Calculations on FeCoNi (space group I4mm, no. 107) (at 8 GPa) with DFT (PBE) yield an a-axis lattice constant of 2.459 angstrom, a c of 10.68 angstrom, a crystallographic density D<sub>x</sub> of 8.925 g/cc, a mean nearest-neighbour (NN) spacing of 2.457 angstrom, a shortest center-to-vertex distance in the Fe coordination polyhedron of 2.459 angstrom and a maximum first-shell bond length around iron of 2.507 angstrom.
Calculations on NbTaW<sub>2</sub>Mo<sub>4</sub> (space group R-3m, no. 166) with PET-OMat-S (machine-learned potential) yield an average volume per atom of 16.4 Å^3/atom.
In experiments on unstrained MoFe2B4 (Immm), the volume is 8.47 Å³/atom (diffraction). Calculations on MoFe<sub>2</sub>B<sub>4</sub> (space group Immm, no. 71) (+0.75% biaxial strain parallel to (100)) with PET-OMat-S (machine-learned potential) yield an average volume per atom of 8.4 Å^3/atom.
As measured, unstrained ZnWO4 (P2/c) has a refractive index of 2.2. Calculations on monoclinic ZnWO<sub>4</sub> (uniaxial strain ε = -1.5% along [100]) with DFT (PBEsol) yield a lowest ω<sub>opt</sub>(Γ) (< 0 if imaginary) of 91.79 cm^-1, a direction-averaged optical dielectric constant of 5.491 and a n<sub>∞</sub> (orientational average) of 2.343.
With DFT (PBEsol), we obtain for ZrTiCr2N4 (space group P2/m) a calculated bandgap energy of 0.00 eV.
Calculations on La<sub>2</sub>MnAlO<sub>6</sub> (space group P4/mmm, no. 123) (at 4 GPa) with DFT (PBEsol) yield an a-axis lattice constant of 3.791 angstrom, a c of 7.522 angstrom, a crystallographic density D<sub>x</sub> of 6.999 g/cc, a mean nearest-neighbour (NN) spacing of 2.036 angstrom, a shortest center-to-vertex distance in the Mn coordination polyhedron of 1.896 angstrom and a maximum first-shell bond length around manganese of 1.911 angstrom.
With MS2, we obtain for a two-dimensional (2D) nanosheet of InSe (isotropic in-plane strain of +0.75%) a CBM depth below vacuum of 4.23 eV.
With DFT (PBE), we obtain for NbMoRuCo (space group Pmmm, no. 47) (+1% biaxial strain parallel to (100)) a mean density of states in a window of roughly ±0.2 eV centred on E<sub>F</sub> of 1.047 states/eV per atom and a Fermi velocity averaged over the Fermi surface of 4.492 10⁵ m/s.
With PW91, we obtain for Ni3Fe (space group Pmmn) a calculated bandgap energy of 0.00 eV.
Calculations on Al<sub>3</sub>PAsSb (space group P3m1, no. 156) (at 6 GPa) with DFT (PBE) (remark: without LO-TO splitting) yield a highest-frequency Γ mode without LO–TO splitting of 442 cm^-1.
Experiment gives Au (Fm-3m) a shear modulus of 27 GPa (fcc), a Young's modulus of 82.7 GPa (wrought), a C11 of 186 GPa (fcc), a C12 of 157 GPa (single crystal, 298 K, adiabatic), a C44 of 43.6 GPa (single crystal, 298 K) and a Poisson's ratio of 0.44 (fcc). With MACE-MPA-0 (machine-learned potential), we obtain for fcc Au an isotropic shear modulus μ (Hill approximation) of 19.48 GPa, an E<sub>Hill</sub> of 55.76 GPa, an elastic constant C<sub>11</sub> of 151.0 GPa, an elastic constant C<sub>12</sub> of 127.3 GPa, an elastic constant C<sub>44</sub> of 27.17 GPa and a Voigt-Reuss-Hill Poisson ratio ν<sub>VRH</sub> of 0.431.
Calculations on Ac<sub>2</sub>ZnHg (space group Fm-3m, no. 225) with DFT-LDA yield an average volume per atom of 28.9 Å^3/atom.
Calculations on Zr<sub>4</sub>Cu<sub>4</sub>HgGe (space group Cmmm, no. 65) with SevenNet-0 (machine-learned potential) yield a formation enthalpy of -0.31 eV/atom.
As measured, ZrO2 (P21/c) has a density of 5.68 g/cm³ (α, monoclinic, 293 K) and a = 5.145, b = 5.208 Å (monoclinic (baddeleyite), on the paper's own axes). Calculations on baddeleyite (ZrO<sub>2</sub>) with DFT (PBEsol) yield a crystallographic density D<sub>x</sub> of 5.856 g/cc, a mean nearest-neighbour (NN) spacing of 2.084 angstrom, an a-axis lattice constant of 5.131 angstrom, a unit-cell edge length b of 5.215 angstrom, a c of 5.297 angstrom and a β (conventional cell) of 99.59 degrees.
Calculations on rock-salt SnP with PBE+D3(BJ) yield a calculated bandgap energy of 0.00 eV.
With PW91, we obtain for Na3Li3CdBr8 (space group C2/m) (-0.75% biaxial strain in the (100) plane) a calculated E<sub>g</sub>^dir of 3.588 eV.
Calculations on W<sub>3</sub>MoSi<sub>8</sub> (space group C2/m, no. 12) with DFT (PBE) (remark: doubtful: it includes the strain energy of another functional's geometry) yield a formation enthalpy of -0.33 eV/atom.
With DFT-LDA, we obtain for CsVI3 (space group P63/mmc) (no spin) (remark: doubtful: it includes the strain energy of another functional's geometry) a total energy referenced to the ferromagnetically initialised calculation of 926.9 meV per V atom.
Calculations on Ba2ZrTiO6 (space group Amm2) with RPBE yield a formation enthalpy of -3.15 eV/atom.
With HSE06@PBE, we obtain for W2SSeTe2 (space group P3m1) (+1.5% biaxial strain in the (0001) plane) a calculated bandgap energy of 0.72 eV.
With DFT (PBEsol), we obtain for Mg<sub>3</sub>Li<sub>2</sub>Au (space group P-3m1, no. 164) (+0.75% biaxial strain parallel to (10-10)) an average volume per atom of 18.1 Å^3/atom.
Calculations on Nb<sub>2</sub>CAs MAX phase (space group P6<sub>3</sub>/mmc, no. 194) (+1.5% biaxial strain parallel to (0001)) with DFT (PBEsol) yield an average volume per atom of 14.3 Å^3/atom.
Calculations on KLiCu<sub>2</sub>Te<sub>2</sub> (space group P-3m1, no. 164) with DFT (PBE) (remark: without LO-TO splitting) yield a highest-frequency Γ mode without LO–TO splitting of 270 cm^-1.
With DFT (PBE), we obtain for Pb<sub>3</sub>ZrTi<sub>2</sub>O<sub>9</sub> (space group Pmm2, no. 25) (+0.8% biaxial strain parallel to (001)) an a-axis lattice constant of 3.978 angstrom, a unit-cell edge length b of 11.85 angstrom, a crystallographic density D<sub>x</sub> of 7.372 g/cc, a mean nearest-neighbour (NN) spacing of 2.024 angstrom, a shortest center-to-vertex distance in the O coordination polyhedron of 1.743 angstrom and a maximum first-shell bond length around oxygen of 2.135 angstrom.